First-principles data

* tetragonal Ru3Si in P4/mmm: DFT-r2SCAN bulk modulus K 304 GPa
* cubic GaVF3 in Pm-3m: r2SCAN+U bulk modulus K 80 GPa
* CoRuS4 in P21/c: DFT-r2SCAN bulk modulus K 141 GPa
* Ti5VC4 in C2/m: DFT-r2SCAN bulk modulus K 190 GPa
* monoclinic La2CoSn2 in C2/m: DFT-r2SCAN bulk modulus K 49 GPa
* Cu2MnZrS4 in I-42m: DFT-r2SCAN bulk modulus K 74 GPa
* AlVO4 in Cmcm: DFT-r2SCAN bulk modulus K 122 GPa
* trigonal ordered Ba0.5Ca0.5MgGe in P-3m1: DFT-r2SCAN bulk modulus K 42 GPa
* monoclinic CuZnAuF6 in C2/c: DFT-r2SCAN bulk modulus K 66 GPa
* trigonal Sr6RhPt2 in P-31m: DFT-r2SCAN bulk modulus K 31 GPa
* hexagonal BaAl2O4 in P6322: DFT-r2SCAN bulk modulus K 94 GPa
* 1T-PtSe2 in P-3m1: r2SCAN+rVV10 bulk modulus K 46 GPa
* tetragonal V2CoRh in P4/mmm: DFT-r2SCAN bulk modulus K 222 GPa
* Y2MnIr3 in R-3m: DFT-r2SCAN bulk modulus K 170 GPa
* L21 Ni2NbAl: DFT-r2SCAN bulk modulus K 199 GPa
* CrTaO4 in P2/c: r2SCAN+U bulk modulus K 224 GPa [experimental value: CrTaO4 (alloy, P42/mnm): bulk modulus 181 GPa]
* hexagonal WRu7 in P-6m2: DFT-r2SCAN bulk modulus K 336 GPa
* trigonal MgAgAu2Al2 in P-3m1: DFT-r2SCAN bulk modulus K 105 GPa
* orthorhombic Sc5TiIn6 in Immm: DFT-r2SCAN bulk modulus K 75 GPa
* rhombohedral Sr3RuO6 in R-3: DFT-r2SCAN bulk modulus K 98 GPa
* tetragonal TiNiIr2 in P4/mmm: DFT-r2SCAN bulk modulus K 281 GPa
* Au8Al3 in R-3c: DFT-r2SCAN bulk modulus K 144 GPa
* Sc2BiSe in R3m: DFT-r2SCAN bulk modulus K 71 GPa
* ScMg2Zn6 in P6/mmm: DFT-r2SCAN bulk modulus K 72 GPa
* orthorhombic ordered Sr0.5Ca0.5Ga in Amm2: DFT-r2SCAN bulk modulus K 35 GPa
* MgTiRh2 in P4/mmm: DFT-r2SCAN bulk modulus K 160 GPa
* hexagonal V4InC2S in P-6m2: DFT-r2SCAN bulk modulus K 179 GPa
* orthorhombic CsNbB2O6 in Pmn21: DFT-r2SCAN bulk modulus K 57 GPa
* orthorhombic Zr3Co in Cmcm: DFT-r2SCAN bulk modulus K 100 GPa
* CaInP in P4/nmm: r2SCAN+rVV10 bulk modulus K 47 GPa
* Hf2TiPd4Sb4 in I-42m: DFT-r2SCAN bulk modulus K 116 GPa
* CuCrTiS4 in Ima2: DFT-r2SCAN bulk modulus K 97 GPa